Computed values

Compound, Space group, Functional, Volume per atom [A^3/atom], experiment
Sc-Co-Ag compound Sc12Co6Ag, No. 204, r2SCAN meta-GGA, 18.9, -
Y-Ni-Sn compound Y2NiSn6, No. 65, r2SCAN meta-GGA, 24.2, -
CsNa2Cl3 (cesium sodium chloride), No. 71, r2SCAN+rVV10, 28.7, -
Cs2 Po1 Se2 V1, No. 12, r2SCAN+rVV10, 39.4, -
CrIrO4 (chromium iridium oxide), No. 13, r2SCAN+U, 10.1, -
Pt-Bi compound Pt3Bi2, No. 72, r2SCAN meta-GGA, 20.8, -
Pd-Pt-In compound Pd2Pt5In, No. 55, r2SCAN meta-GGA, 15.6, -
Sr-Ir-Ag compound Sr6IrAg, No. 163, r2SCAN meta-GGA, 44.4, -
As8 O18 Th1, No. 15, r2SCAN meta-GGA, 15.3, "volume = 15.02 Å³/atom (293 K, diffraction)"
CsRbBeBr4, P21/m, r2SCAN+rVV10, 33.0, -
Cu2MgCr4S8 (copper magnesium chromium sulfide), No. 166, r2SCAN meta-GGA, 16.8, -
Rb6OsF12 (rubidium osmium fluoride), No. 148, r2SCAN meta-GGA, 24.3, -
Cs1 Gd1 S4 Si1, No. 19, r2SCAN+rVV10, 26.7, volume = 27.00 Å³/atom (diffraction)
BaCdSb2 (barium cadmium antimonide), No. 139, r2SCAN+rVV10, 31.8, -
BaCuSnAs2, C2/m, r2SCAN+rVV10, 25.0, -
Hf6RuBi2, P-62m, r2SCAN meta-GGA, 21.8, -